Computed values

- Na2O4Te in I4/mmm: DFT (r2SCAN) volume 12.8 Å³/atom; vs observed: Na2O4Te (Pbcn): volume 13.22 Å³/atom (diffraction)
- As3GaN4 in P3m1: MACE-MPA-0 (machine-learned potential) (remark: without LO-TO splitting) top optical phonon 525 cm-1
- rhombohedral CuLaO3, (10-10) biaxial strain, ε = -1.5%: DFT (r2SCAN) lowest optical phonon at the zone centre (negative if imaginary) 72.75 cm⁻¹
- Ag2CuIn in Imm2: PET-OMat-S (machine-learned potential) (remark: doubtful) lowest optical phonon at the zone centre (negative if imaginary) 81.05 cm⁻¹
- Ti2BN in Cmcm, +1.5% shear strain between [100] and [010]: DFT (PBEsol) density of states within about 0.2 eV of the Fermi level 0.357 states/eV per atom, energy relative to the unstrained cell 0.946 meV/atom, shear stress 2.114 GPa
- La2ZrTaGe2 in Immm: hybrid DFT (HSE06) volume 24.6 Å³/atom
- C5Si4Zr in P3m1, fixed TiSi4C5 cell: GFN1-xTB (tight binding) calculated band gap 1.05 eV
- alpha-GaN, under biaxial strain of +3% in the (11-20) plane, other dimensions fixed: DFT (r2SCAN) energy relative to the unstrained cell 28.64 meV/atom, mean in-plane stress, positive in tension 12.64 GPa
- BeCN2 in I-42d, at 12 GPa: DFT (r2SCAN) lattice constant a 7.278 Å, lattice constant c 5.087 Å, density 2.417 g/cm³, mean distance to the nearest neighbour 1.328 Å, shortest distance from C to its first shell of neighbours 1.215 Å, longest distance from C to its first shell of neighbours 1.215 Å
- Sc4PSe3 in Pm-3m, -1% biaxial strain in the (111) plane: TM (remark: doubtful) density of states within about 0.2 eV of the Fermi level 0.461 states/eV per atom
- Cu2LaMg in Fm-3m: optB88-vdW (remark: without LO-TO splitting) top optical phonon 199 cm-1
- LiO4RbW in I-4: mTASK (remark: doubtful) hole mass (harmonic mean over directions) 5.147 m_e
- V5Au in Cmmm: DFT (r2SCAN) density 9.041 g/cm³, mean distance to the nearest neighbour 2.496 Å, lattice constant a 4.414 Å, lattice constant b 12.26 Å, lattice constant c 3.066 Å, mean distance from the V site to its first shell of neighbours 2.762 Å
- CHf2Ti2 in P-3m1: hybrid DFT (HSE06) volume 17.1 Å³/atom
- As2Ga5N6Sb3 in P3m1, fixed Ga5Al3N6As2 cell: DFT (r2SCAN) calculated band gap 0.00 eV
- GeSiTa4 in I422: PET-OMat-S (machine-learned potential) volume 16.6 Å³/atom